Calculated properties

[MACE-MPA-0 (machine-learned potential)] TiRuTe (F-43m), on the lattice of TiFeTe: polycrystalline longitudinal sound velocity = 6.191 km/s, polycrystalline transverse sound velocity = 2.104 km/s, Debye characteristic temperature from elastic data = 280.7 K
[SevenNet-l3i5 (machine-learned potential)] cubic gallium aluminum oxide GaAlO₃ (Pm-3m): polycrystalline longitudinal sound velocity = 7.101 km/s, polycrystalline transverse sound velocity = 3.054 km/s, Debye characteristic temperature from elastic data = 479.5 K
[MACE-MPA-0 (machine-learned potential)] NaCl-type gallium mononitride: polycrystalline longitudinal sound velocity = 7.021 km/s, polycrystalline transverse sound velocity = 3.979 km/s, Debye characteristic temperature from elastic data = 617.8 K; vs experiment: GaN (P63mc): transverse speed of sound 4.44 km/s (from the single-crystal elastic constants); GaN (wurtzite, P63mc): longitudinal speed of sound 8 km/s, Debye temperature 600 K
[EAM (force field)] L12 AuCu3 (Pm-3m), on the lattice of PdCu3: polycrystalline longitudinal sound velocity = 3.411 km/s, polycrystalline transverse sound velocity = 1.602 km/s, Debye characteristic temperature from elastic data = 230.3 K; vs experiment: unstrained AuCu3 (Pm-3m): Debye temperature 284 K
[ADP (force field)] fcc nickel, face-centered cubic starting structure: polycrystalline longitudinal sound velocity = 5.745 km/s, polycrystalline transverse sound velocity = 3.090 km/s, Debye characteristic temperature from elastic data = 463.2 K; vs experiment: longitudinal speed of sound 5850 m/s, transverse speed of sound 3.017 km/s (fcc, polycrystal), Debye temperature 375 K (fcc)
[Stillinger-Weber (force field)] cubic ordered ZnTe₀.₂₅Se₀.₇₅ (P-43m): polycrystalline longitudinal sound velocity = 4.657 km/s, polycrystalline transverse sound velocity = 2.479 km/s, Debye characteristic temperature from elastic data = 284.6 K
[LDA] galena (PbS) (Fm-3m): polycrystalline longitudinal sound velocity = 3.742 km/s, polycrystalline transverse sound velocity = 2.094 km/s, Debye characteristic temperature from elastic data = 237.8 K; vs experiment: longitudinal speed of sound 3460 m/s (NaCl type), transverse speed of sound 1910 m/s (NaCl type), Debye temperature 229 K (rock salt, 300 K)
[SevenNet-0 (machine-learned potential)] cubic ordered Ta₀.₅Nb₀.₅Mo₂ (F-43m): polycrystalline longitudinal sound velocity = 4.768 km/s, polycrystalline transverse sound velocity = 1.601 km/s, Debye characteristic temperature from elastic data = 209.4 K
[PET-MAD-S 1.6 (machine-learned potential)] cubic tungsten(IV) sulfide (Fd-3m): polycrystalline longitudinal sound velocity = 4.216 km/s, polycrystalline transverse sound velocity = 2.149 km/s, Debye characteristic temperature from elastic data = 274.7 K; vs experiment: WS2 (2M (monoclinic, 1T' layers), C2/m): Debye temperature 206.7 K (powder, calorimetric, heat capacity)
[SevenNet-l3i5 (machine-learned potential)] cubic barium metatitanate (Pm-3m), at the lattice parameters of PbTiO₃: polycrystalline longitudinal sound velocity = 7.522 km/s, polycrystalline transverse sound velocity = 4.253 km/s, Debye characteristic temperature from elastic data = 606.3 K; vs experiment: unstrained BaTiO3 (P4mm): longitudinal speed of sound 5.65 km/s (293 K, sample density 5.5 g/cm3), transverse speed of sound 3160 m/s, or 3.16 km/s (298 K, poled ceramic, constant D (piezoelectrically stiffened))
[PET-OMAD-S (machine-learned potential)] fcc scandium: polycrystalline longitudinal sound velocity = 5.064 km/s, polycrystalline transverse sound velocity = 2.754 km/s, Debye characteristic temperature from elastic data = 319.0 K; vs experiment: Sc (P63/mmc): longitudinal speed of sound 5.57 km/s, transverse speed of sound 3.07 km/s (polycrystal, transducer transit time), Debye temperature 346.7 K (calorimetric, high-purity, electrotransport refined, from 1-20 K data)
[PET-OMat-S (machine-learned potential)] L12 scandium trialuminide (Pm-3m): polycrystalline longitudinal sound velocity = 7.368 km/s, polycrystalline transverse sound velocity = 4.472 km/s, Debye characteristic temperature from elastic data = 568.9 K
[MACE-MPA-0 (machine-learned potential)] cubic ordered KTa₀.₅Nb₀.₅O₃ (Fm-3m): polycrystalline longitudinal sound velocity = 7.421 km/s, polycrystalline transverse sound velocity = 4.367 km/s, Debye characteristic temperature from elastic data = 609.4 K
[SevenNet-l3i5 (machine-learned potential)] B2 LuAu (Pm-3m): polycrystalline longitudinal sound velocity = 2.976 km/s, polycrystalline transverse sound velocity = 1.231 km/s, Debye characteristic temperature from elastic data = 147.8 K
[MACE-MPA-0 (machine-learned potential)] cubic cesium manganese chloride Cs₂MnCl₆ (Fm-3m): polycrystalline longitudinal sound velocity = 2.096 km/s, polycrystalline transverse sound velocity = 1.299 km/s, Debye characteristic temperature from elastic data = 133.2 K
[PET-OMAD-S (machine-learned potential)] cubic indium carbide InC (Fm-3m): polycrystalline longitudinal sound velocity = 5.817 km/s, polycrystalline transverse sound velocity = 3.254 km/s, Debye characteristic temperature from elastic data = 451.7 K
[CHGNet 0.3.0 (machine-learned potential)] cubic VMn intermetallic (Pm-3m): polycrystalline longitudinal sound velocity = 5.660 km/s, polycrystalline transverse sound velocity = 2.106 km/s, Debye characteristic temperature from elastic data = 311.6 K
[PET-OMat-S (machine-learned potential)] cubic rubidium tribromoplumbate: polycrystalline longitudinal sound velocity = 2.615 km/s, polycrystalline transverse sound velocity = 1.347 km/s, Debye characteristic temperature from elastic data = 128.4 K
[r2SCAN] rock salt stannous sulfide, at the lattice parameters of PbS: polycrystalline longitudinal sound velocity = 4.136 km/s, polycrystalline transverse sound velocity = 2.487 km/s, Debye characteristic temperature from elastic data = 274.9 K; vs experiment: unstrained SnS (Pnma): longitudinal speed of sound 3715 m/s, or 3.715 km/s (ultrasonic pulse echo), transverse speed of sound 1701 m/s (ultrasonic pulse echo); unstrained SnS (orthorhombic, Pnma): Debye temperature 270 K (80 K)
[MACE-MPA-0 (machine-learned potential)] cubic Nb₆ZnSn intermetallic (Pm-3): polycrystalline longitudinal sound velocity = 4.710 km/s, polycrystalline transverse sound velocity = 2.562 km/s, Debye characteristic temperature from elastic data = 323.5 K
[SevenNet-0 (machine-learned potential)] B2 nickel monoaluminide (Pm-3m): polycrystalline longitudinal sound velocity = 6.086 km/s, polycrystalline transverse sound velocity = 2.442 km/s, Debye characteristic temperature from elastic data = 359.4 K
[MACE-MPA-0 (machine-learned potential)] simple cubic germanium: polycrystalline longitudinal sound velocity = 4.059 km/s, polycrystalline transverse sound velocity = 2.131 km/s, Debye characteristic temperature from elastic data = 261.7 K; vs experiment: Ge (Fd-3m): longitudinal speed of sound 5400 m/s; Ge (cubic, Fd-3m): transverse speed of sound 3.2 km/s, Debye temperature 366 K (300 K)
[PBEsol] inverse perovskite Ba3PbO (Pm-3m) (remark: doubtful): polycrystalline longitudinal sound velocity = 3.338 km/s, polycrystalline transverse sound velocity = 1.960 km/s, Debye characteristic temperature from elastic data = 204.5 K
[MACE-MPA-0 (machine-learned potential)] cubic lanthanum cadmium sulfide La₂CdS₄ (Fd-3m): polycrystalline longitudinal sound velocity = 4.182 km/s, polycrystalline transverse sound velocity = 1.944 km/s, Debye characteristic temperature from elastic data = 211.5 K